Computed values

Compound & Space group & Case & experimental value & Functional & Result \\
\hline
NaS2F2 & C2/m & - & - & DFT (PBEsol) & average volume per atom 16.4 Å3/atom \\
In2GaP3 & Cmc21 & - & - & PET-MAD-S 1.6 (machine-learned potential) & bulk modulus 69 GPa \\
Cd3SSeTe & Imm2 & - & - & revTPSS & hole eff. mass (directional harmonic avg.) 0.205 m₀ \\
In2CO & I-42d & - & - & HSE06 hybrid DFT & lowest Γ-point phonon frequency excluding acoustic modes (imaginary reported as negative) 103.8 cm-1 \\
MgSc3Pd2 & P4/mmm & - & - & DFT (PBEsol) & elastic constant C33 84.04 GPa; elastic constant C44 45.21 GPa; VRH Poisson's ratio 0.298; polycrystalline longitudinal sound velocity 4.900 km/s; vt (polycrystal) 2.630 km/s; θD from the mean sound velocity 327.8 K \\
Na2ScInI4Br2 & P-1 & - & - & DFT-LDA & hole eff. mass (directional harmonic avg.) 1.102 m₀ \\
CrFe4Cu & F-43m & - & - & r2SCAN+rVV10 & average volume per atom 12.9 Å3/atom \\
Ge2STe & Pmn21 & - & - & HSE06 hybrid DFT & theoretical band-gap energy 0.80 eV \\
W3CrSi2C6 & P3m1 & - & - & HSE06 hybrid DFT & ΔHf 0.44 eV atom⁻¹ \\
Cd3Zn2Te5 & R3m & - & - & DFT (PBEsol) & bulk modulus 44 GPa \\
TaSi & I41md & - & - & r2SCAN meta-GGA & ρ_calc 10.26 g/cc; ⟨dNN⟩ 2.571 Å; lattice parameter a 3.398 Å; unit-cell edge length c 11.72 Å; mean distance d_avg of the 6 nearest atoms from the Si site 2.592 Å \\
Ga6P2As3Sb & P-4m2 & - & - & DFT-LDA & average volume per atom 22.2 Å3/atom \\
Sr3Ti2SnO9 & P-3m1 & -2.4% uniaxial strain parallel to [11-20] & - & GW (G₀W₀@r2SCAN) & theoretical direct gap Eg,dir 4.562 eV \\
sodium hydrogen selenide & Cc & - & - & DFT (PBEsol) & mean electronic dielectric constant ε∞ 2.983; orientationally averaged refractive index in the long-wavelength limit 1.727 \\
Cs2NaAsBr5Cl & I4mm & - & - & MACE-MPA-0 (machine-learned potential) & ΔHf -1.43 eV atom⁻¹ \\
Sn3SiO8 & C2 & - & - & r2SCAN meta-GGA & electron band mass 0.59 m₀ \\
RuIr4 & R-3m & - & - & HSE03 & DOS near EF (about ±0.2 eV) 0.721 states/eV per atom \\
alpha-tin monosulfide & Pnma & - & band gap = 1.01 eV (powder, diffuse reflectance spectroscopy) & B3PW91 & theoretical band-gap energy 1.92 eV \\
In2AlP2As & I-4m2 & - & - & DFT-LDA & average volume per atom 24.2 Å3/atom \\
Cd2Zn2SeTe3 & Cm & using the Mg2Zn2SeTe3 cell parameters & - & DD-r2SCANH & theoretical band-gap energy 1.82 eV \\
RbSbO2 & C2/c & - & - & DD-PBE0 & theoretical direct gap Eg,dir 4.106 eV \\
V2AlZn2 & P1 & - & - & DFT (PBEsol) & average volume per atom 13.8 Å3/atom \\
RhSn2 & Fm-3m & - & RhSn2 (I4/mcm): volume = 19.37 Å³/atom (diffraction) & PET-OMAD-S (machine-learned potential) & average volume per atom 21.0 Å3/atom \\
Ba4Ge3O10 & I4/mmm & [110] axis strained by +1.5%, remaining dimensions unchanged & - & r2SCAN meta-GGA & lowest Γ-point phonon frequency excluding acoustic modes (imaginary reported as negative) 63.78 cm-1 \\
Rb2MnGeS4 & I-42m & - & - & Hartree-Fock & largest local spin magnetic moment μ_spin 4.811 Bohr magnetons \\
Sr2TlInCl2Br4 & Pm & - & - & r2SCAN0 & theoretical band-gap energy 4.57 eV \\
Sr2CaInO & P4/mmm & - & - & HSE12s & theoretical band-gap energy 0.00 eV \\
K2HfTaO6 & Fm-3m & - & - & DFT (PBEsol) & VRH Poisson's ratio 0.258; polycrystalline longitudinal sound velocity 6.773 km/s; vt (polycrystal) 3.869 km/s; θD from the mean sound velocity 538.7 K \\
Ca2AgAl7 & P-4m2 & - & - & r2SCAN+SOC & DOS near EF (about ±0.2 eV) 0.177 states/eV per atom \\
MnPtCu2 & I4/mmm & +4.5% uniaxial strain along [110] & - & BLYP & net magnetization 1.03 μB per atom \\
rubidium hydrosulfide & Cmc21 & pressurized to 3 GPa & - & r2SCAN meta-GGA & lowest Γ-point phonon frequency excluding acoustic modes (imaginary reported as negative) 31.94 cm-1; mean electronic dielectric constant ε∞ 3.125; orientationally averaged refractive index in the long-wavelength limit 1.768 \\
MgB2Se2S2 & Cm & - & - & DFT (PBEsol) & Hill shear modulus 23.03 GPa; E_VRH 57.29 GPa; highest phonon frequency at q = 0 for the cell used in the calculation 757.2 cm-1; energy relative to the composition-weighted average of MgB2S4 and MgB2Se4 in their I4/m forms 5.607 meV per atom; VRH Poisson's ratio 0.244; polycrystalline longitudinal sound velocity 4.424 km/s \\